DFT results

Task: estimate the r²SCAN+rVV10 result for CsCl-type RuAl (remark: doubtful: it includes the strain energy of another functional's geometry).
Answer: formation enthalpy -0.7 eV per atom
In experiments on it, the formation enthalpy is -109 kJ/mol (calorimetry).

Task: estimate the r²SCAN+rVV10 result for rhombohedral CrSiTe3 in R-3, No. 148.
Answer: maximum local spin moment 3.200 μB
Measurements on it find an ordered moment of 2.86 μB (layered rhombohedral, single crystal, for Cr, 2 K, dc magnetization).

Task: estimate the r2SCAN result for a (0 0 1) slab of monoclinic TiGeSi in C2/c, No. 15 (4.3 Å film) (remark: doubtful: it includes the strain energy of another functional's geometry).
Answer: E_surf 1.6 J m⁻²

Task: estimate the PBEsol result for a (0 1 0) slab of orthorhombic MoSi2C3 in Imm2, No. 44 (14.4 Å film).
Answer: E_surf 1.7 J m⁻²

Q: What does PET-OMat-S (machine-learned potential) give for monoclinic In4AlSb2As3 in C2, No. 5?
A: The mixing enthalpy with respect to I-4 In4AlSb5 and I-4 In4AlAs5 is 11.08 meV per atom.

Task: estimate the PBE result for the Mg_Ca (q = 0) defect in orthorhombic Ca2MgCdN2I2 in Cmm2, No. 35 (32-atom cell, from the pure elements) (remark: doubtful: it includes the strain energy of another functional's geometry).
Answer: formation energy E_f 0.7 eV

Q: What does r2SCAN give for NaLiH2 in P4/mmm?
A: The mixing enthalpy with respect to Fm-3m LiH and Fm-3m NaH is 58.80 meV per atom.

Task: estimate the PBE result for a neutral Al vacancy (site 3 of 4) in CuAl7 in R-3m (32-atom cell, Al-rich).
Answer: formation energy E_f 0.7 eV

Q: What does LDA give for an ultrathin sheet of 2H β-GaSe (3 layers)?
A: The electron effective mass m* is 0.13 m0.

Q: What does PBEsol give for the Ta_Ag (q = 0) defect in cubic Ta3Ag intermetallic in Pm-3n, No. 223 (32-atom cell)?
A: The electronic DOS in a window of about ±0.4 eV centered on the Fermi energy is 0.998 states/eV per atom.

Task: estimate the LDA result for an ultrathin sheet of trigonal VAsBr in P3m1, No. 156 (2 layers) (remark: doubtful).
Answer: work function Φ 4.1 eV

Q: What does optB88-vdW give for orthorhombic Ta3Nb2Si3C2 in Imm2, No. 44 (remark: doubtful: the cell and its end members may not have kept one structure)?
A: The mixing enthalpy with respect to Immm Ta3Nb2C5 and Immm Ta3Nb2Si5 is 175.5 meV per atom.

Q: What does rev-vdW-DF2 give for tetragonal tin fluoride (SnF4) in I4/mmm, No. 139?
A: The average volume per atom is 13 Å³ per atom.
As measured, SnF4 (I4/mmm) has a volume of 13.01 Å³/atom (diffraction).

Task: estimate the PBE result for a (1 1 0) slab of tetragonal LaB5C in P4mm, No. 99 (14.7 Å film).
Answer: nearest-neighbor distance averaged over all atoms 1.810 Å, distance between the top and bottom atomic planes of the slab 13.54 Å and shortest nearest-neighbor distance 1.555 Å

Task: estimate the PBEsol result for the v_Ga (q = 0) defect (6-fold site) in triclinic Ru3Ga4 intermetallic in P-1, No. 2 (35-atom cell).
Answer: average outward relaxation of the first-neighbor shell around the defect -0.077 Å and largest displacement magnitude among host-lattice atoms 0.285 Å

Task: estimate the PBEsol result for a (0 1 0) slab of orthorhombic palladium nickel gallium arsenide (PdNiGaAs) in Pmn2_1, No. 31 (16.9 Å film).
Answer: work function Φ 4.9 eV

Q: What does PET-OMAD-S+D3(BJ) (machine-learned potential) give for monoclinic SnPtS3Se in Pm, No. 6 (remark: without LO-TO splitting)?
A: The highest Γ-point phonon frequency is 325 1/cm.

Task: estimate the LDA result for an ultrathin sheet of orthorhombic lead iodide (PbI2) in Cmce, No. 64 (2 layers).
Answer: ionisation energy 6.4 eV

Task: estimate the PBEsol result for an ultrathin sheet of NbWTe3S.
Answer: mixing enthalpy ΔH_mix with respect to NbWS4 and NbWTe4 in the same 2D structure 18.10 meV per atom

Q: What does r2SCAN give for a (1 1 0) slab of Ag (10.0 Å film)?
A: The D(E_F) is 0.237 states/eV per atom.

Q: What does PBE give for the Ag_Fe defect in C11b FeAl2 (20% Ag) (remark: doubtful: the moment doesn't fit the electron count, so bands are partly filled on this k-mesh)?
A: The total magnetic moment per cell is 2.434 μB and the maximum local spin moment is 0.743 μB.

Q: What does rev-vdW-DF2 give for a (0 0 1) slab of orthorhombic hafnium tantalum carbide (HfTa2C3) in Cmcm, No. 63 (9.0 Å film)?
A: The electronic DOS in a window of about ±0.2 eV centered on the Fermi energy is 0.217 states/eV per atom.

Q: What does PBE give for tetragonal Ti2HfCN2 in I4/mmm, No. 139?
A: The electronic DOS in a window of about ±0.2 eV centered on the Fermi energy is 0.380 states/eV per atom.

Task: estimate the PW91 result for cubic aluminum indium arsenide (Al3InAs4) in P-43m, No. 215.
Answer: formation enthalpy -0.4 eV per atom

Task: estimate the r2SCAN result for YAl2InN4 in P2/m (remark: doubtful: the result may have an error that comes from the set-up or the analysis).
Answer: electron effective mass m* 0.25 m0

Task: estimate the LDA result for a thin (0001)-oriented layer of Si3N4 (about 7 Å thick, with As for the outermost N).
Answer: ionisation energy 5.5 eV

Task: estimate the revPBE result for a (0 1 0) slab of orthorhombic GeSi3 in Imm2, No. 44 (19.2 Å film, hydrogen-capped).
Answer: surface energy γ relative to the bulk crystal and gas-phase H2 0.215 J m⁻²

Task: estimate the PBE result for a neutral Cd vacancy in CdMgO2 in P3m1 (36-atom cell).
Answer: total magnetic moment per cell 2 μB and maximum local spin moment 0.320 μB

Task: estimate the SevenNet-l3i5 (machine-learned potential) result for orthorhombic FePt3 intermetallic in Pmmm, No. 47.
Answer: average volume per atom 15 Å³ per atom
In experiments on FePt3 (Pm-3m), the volume is 14.42 Å³/atom (diffraction).

Task: estimate the PBEsol result for the v_C (q = 0) defect (next to 3 Hf and 3 Mo) in rhombohedral hafnium zirconium molybdenum carbide (Hf2Zr2MoC5) in R-3m, No. 166 (30-atom cell, from the pure elements).
Answer: formation energy E_f -0.4 eV

Task: estimate the BLYP result for the v_Ta (q = 0) defect in perovskite KTaO3 (35-atom cell).
Answer: total magnetic moment per cell 5 μB and maximum local spin moment 0.506 μB

Q: What does rev-vdW-DF2 give for an ultrathin sheet of monoclinic zirconium tungsten titanium selenide (Zr2WTiSe8) in C2/m, No. 12 (2 layers)?
A: The cleavage energy is 0.4 J m⁻².